DFT results

crystal  space group  case  functional  remark  result  experiment
ordered Ga0.75Al0.25Se0.75S0.25  P3m1, No. 156  -  r2SCAN+rVV10  -  50th-percentile optical transition energy 5.442 eV  -
Y4SnSbS2  P2/m  -2.4% biaxial strain in the (010) plane, other dimensions held  AM05  -  calculated band-gap energy 0.00 eV  -
RuTi3Al4  P4/mmm, No. 123  in the RuCu3Al4 lattice  HSE  -  elastic tensor component C33 263.6 GPa; elastic tensor component C44 148.1 GPa; Voigt-Reuss-Hill Poisson ratio ν_VRH 0.392; polycrystalline longitudinal sound velocity 7.472 km s⁻¹; polycrystalline shear wave velocity 3.148 km s⁻¹; Debye temperature (elastic) 449.0 K  -
SrIn  Cmcm, No. 63  -  LDA  doubtful: it includes the strain energy of another functional's geometry  enthalpy of formation -0.47 eV/atom  -
Ni2Au2In5Bi  P3m1  -  LDA  doubtful  density of states within about 0.2 eV of the Fermi energy 0.483 states/eV per atom  -
Sr4Au3Sb  I4/mmm, No. 139  -  HSE  -  elastic tensor component C33 67.09 GPa; elastic tensor component C44 17.96 GPa; Voigt-Reuss-Hill Poisson ratio ν_VRH 0.281; polycrystalline longitudinal sound velocity 2.942 km s⁻¹; polycrystalline shear wave velocity 1.625 km s⁻¹; Debye temperature (elastic) 174.1 K  -
V2TaIr9  P4/mmm, No. 123  -  GGA-PBEsol  -  density of states within about 0.4 eV of the Fermi energy 0.573 states/eV per atom; arithmetic mean of the Voigt and Reuss shear moduli 233.0 GPa; Young's modulus E in the Hill approximation 573.5 GPa; elastic tensor component C11 585.9 GPa; elastic tensor component C12 241.3 GPa; elastic tensor component C13 237.4 GPa  -
Ba4Pd  Pm-3m, No. 221  -  r2SCAN+rVV10  doubtful: it includes the strain energy of another functional's geometry  enthalpy of formation -0.23 eV/atom  -
TaCo3  I4/mmm, No. 139  -  r²SCAN  -  atomic volume 11.7 Å^3/atom  TaCo3 (Pm-3m): volume 12.36 Å³/atom (diffraction)
Ta5Co4Mo  P4/mmm, No. 123  -  HISS  without LO-TO splitting  highest optical phonon frequency at Γ 274 cm-1  -
CsNiIrCl6  P312, No. 149  -  HLE17  -  magnetic moment per atom 0.22 μB per atom  -
TaCoNi2  P4/mmm, No. 123  -  OFR2  -  density of states within about 0.2 eV of the Fermi energy 0.210 states/eV per atom; Fermi-surface average of v_F 3.217 10⁵ m/s  -